First-principles data

Calculations on VNi [P4/mmm] with PBEsol (remark: without LO-TO splitting) yield a highest optical phonon frequency at Γ of 284 cm-1.

With PBEsol, we obtain for Pb3HgTe4 [R-3m] (remark: without LO-TO splitting) a highest optical phonon frequency at Γ of 113 cm-1.

Calculations on KP₆ [#221] with PET-OMAD-S (machine-learned potential) (remark: without LO-TO splitting) yield a highest optical phonon frequency at Γ of 493 cm-1.

Calculations on tetragonal CsO₂ (+2.4% (001) biaxial strain, out-of-plane dimension fixed) with PBEsol (remark: without LO-TO splitting) yield a highest optical phonon frequency at Γ of 1189 cm-1. Experiment gives unstrained CsO2 (I4/mmm) a highest zone-centre phonon of 1137 cm⁻¹ (300 K, Raman).

With PBEsol, we obtain for ordered Sn₀.₁Ge₀.₃Si₀.₆ [#44] (remark: without LO-TO splitting) a highest optical phonon frequency at Γ of 472 cm-1.

With PBEsol, we obtain for SiSn [P63mc] (+3% biaxial strain in the (0001) plane, other dimensions held) (remark: without LO-TO splitting) a highest optical phonon frequency at Γ of 322 cm-1.

With PBEsol, we obtain for TiCoGe [#186] (remark: without LO-TO splitting) a highest optical phonon frequency at Γ of 285 cm-1.

Calculations on AlB₂NSb₂ [#156] with LDA (remark: without LO-TO splitting) yield a highest optical phonon frequency at Γ of 843 cm-1.

Calculations on Ba₄Pd₂Au [#166] with PET-OMAD-S (machine-learned potential) (remark: without LO-TO splitting) yield a highest optical phonon frequency at Γ of 84 cm-1.

Calculations on Fe₅PtPd₄ [#65] with EAM (force field) (remark: without LO-TO splitting) yield a highest optical phonon frequency at Γ of 245 cm-1.

Calculations on TaMo₁₅ [#221] with PET-OMAD-S (machine-learned potential) (remark: without LO-TO splitting) yield a highest optical phonon frequency at Γ of 258 cm-1.

Calculations on Tl2BaCd2Se4 [C2/m] with r2SCAN (remark: without LO-TO splitting) yield a highest optical phonon frequency at Γ of 186 cm-1.

Calculations on Mn2P [P63/mmc] with PBEsol (remark: doubtful: it relaxed to a cell whose proportions differ from the given one's by over 8%; without LO-TO splitting) yield a highest optical phonon frequency at Γ of 491 cm-1.

With MACE-MPA-0 (machine-learned potential), we obtain for CdAuSb [#186] (remark: without LO-TO splitting) a highest optical phonon frequency at Γ of 107 cm-1.

With rVV10, we obtain for C₈H₃₂N₄O₁₆P₄ [#82] (remark: without LO-TO splitting) a highest optical phonon frequency at Γ of 3248 cm-1.

Calculations on CdZnSi₂O₆ [#156] with MACE-MPA-0 (machine-learned potential) (remark: without LO-TO splitting) yield a highest optical phonon frequency at Γ of 947 cm-1.

With GFN1-xTB (tight binding), we obtain for Ir₇Sn [#225] (remark: without LO-TO splitting) a highest optical phonon frequency at Γ of 191 cm-1.

Calculations on Na2GaH5 [P4/mmm] with PBEsol (remark: without LO-TO splitting) yield a highest optical phonon frequency at Γ of 1682 cm-1.

Calculations on SrSnV₂O₈ [#164] with PET-MAD-S 1.6+D3(BJ) (machine-learned potential) (remark: without LO-TO splitting) yield a highest optical phonon frequency at Γ of 970 cm-1.

Calculations on Cd₂Zn₃STe₄ [#160] with MACE-MPA-0 (machine-learned potential) (remark: without LO-TO splitting) yield a highest optical phonon frequency at Γ of 276 cm-1.

Calculations on CoRhPtNi [#47] with SevenNet-0 (machine-learned potential) (remark: without LO-TO splitting) yield a highest optical phonon frequency at Γ of 233 cm-1.

With HSE06, we obtain for FePt₃Cu₂ [#123] (remark: without LO-TO splitting) a highest optical phonon frequency at Γ of 229 cm-1.

Calculations on BaBiPS₄ [#12] with PET-OMAD-S (machine-learned potential) (remark: without LO-TO splitting) yield a highest optical phonon frequency at Γ of 556 cm-1.

With PET-OMat-S (machine-learned potential), we obtain for Ca₃P₂O₈ [#64] (remark: without LO-TO splitting) a highest optical phonon frequency at Γ of 1000 cm-1. Experimentally, Ca3P2O8 (R-3m) has a highest zone-centre phonon of 1095 cm⁻¹ (powder, Raman).

Calculations on RbInBiH [#160] with PBEsol (remark: without LO-TO splitting) yield a highest optical phonon frequency at Γ of 1344 cm-1.

With EAM (force field), we obtain for Co₃PtNi₂ [#156] (remark: without LO-TO splitting) a highest optical phonon frequency at Γ of 306 cm-1.

Calculations on CuZr [#221] with MEAM (force field) (remark: without LO-TO splitting) yield a highest optical phonon frequency at Γ of 183 cm-1.

Calculations on UHg2 [P6/mmm] (+3.6% biaxial strain in the (0001) plane) with HSE06 (remark: without LO-TO splitting) yield a highest optical phonon frequency at Γ of 94 cm-1.

With PBEsol, we obtain for TaCo4Al5 [P4/mmm] (remark: without LO-TO splitting) a highest optical phonon frequency at Γ of 412 cm-1.

With Stillinger-Weber (force field), we obtain for CdHgSeTe [P3m1] (remark: without LO-TO splitting) a highest optical phonon frequency at Γ of 239 cm-1.

Calculations on CSe₂ [#205] (at 3 GPa) with rVV10 (remark: without LO-TO splitting) yield a highest optical phonon frequency at Γ of 1241 cm-1.

Calculations on Pr2Ru2Al2C [C2/m] with PET-OMat-S (machine-learned potential) (remark: without LO-TO splitting) yield a highest optical phonon frequency at Γ of 831 cm-1.